{"formula": "Bi2STeCl2", "sg": "No. 156", "case": "ε = +2% along [0001], all other strain components zero", "xc": "DSH", "calculated minimum direct band gap [eV]": 1.956}
{"formula": "NaYAs2O7", "sg": "C2", "case": "-1% uniaxial strain along [100]", "xc": "DSH", "calculated minimum direct band gap [eV]": 8.223}
{"formula": "AuCu2SbS4", "sg": "I-42m", "case": "-1% uniaxial strain along [001]", "xc": "hybrid DFT (HSE06)", "remark": "doubtful", "calculated minimum direct band gap [eV]": 0.525}
{"formula": "NaBrF2", "sg": "No. 194", "case": "at a pressure of 4 GPa", "xc": "DD-RSH-CAM", "calculated minimum direct band gap [eV]": 5.504}
{"formula": "HfZr2SiC4", "sg": "No. 156", "case": "+1.5% equibiaxial strain in (11-20)", "xc": "hybrid DFT (HSE06)", "calculated minimum direct band gap [eV]": 1.698}
{"formula": "Li3Bi", "sg": "No. 194", "xc": "hybrid DFT (HSE06)", "calculated minimum direct band gap [eV]": 1.426}
{"formula": "CdAlSiN3", "sg": "No. 4", "case": "ε_biax = +3% in the (100) plane, all other strains zero", "xc": "PBEsol+D3(BJ)", "calculated minimum direct band gap [eV]": 2.477}
{"formula": "La2Ti2O7", "sg": "No. 12", "xc": "DFT-PBEsol", "calculated minimum direct band gap [eV]": 4.048, "experiment": "La2Ti2O7 (monoclinic perovskite, P21): band gap 3.8 eV"}
{"formula": "Ti3Pt3Pb2Si", "sg": "No. 156", "xc": "DD-RSH-CAM", "calculated minimum direct band gap [eV]": 1.330}
{"formula": "In3Al2Sb5", "sg": "Imm2", "xc": "hybrid DFT (HSE06)", "calculated minimum direct band gap [eV]": 1.010}
{"formula": "monoclinic wolframite ScNbO4", "xc": "mBJ", "calculated minimum direct band gap [eV]": 4.240, "experiment": "band gap 4.8 eV (monoclinic wolframite-type, powder, UV-vis diffuse reflectance)"}
{"formula": "SnPb4SeTe4", "sg": "No. 12", "case": "uniaxial strain ε = +2% along [001]", "xc": "hybrid DFT (HSE06)", "calculated minimum direct band gap [eV]": 0.835, "energy relative to the unstrained structure [meV/atom]": 1.774, "uniaxial stress (tension positive) [GPa]": 0.881}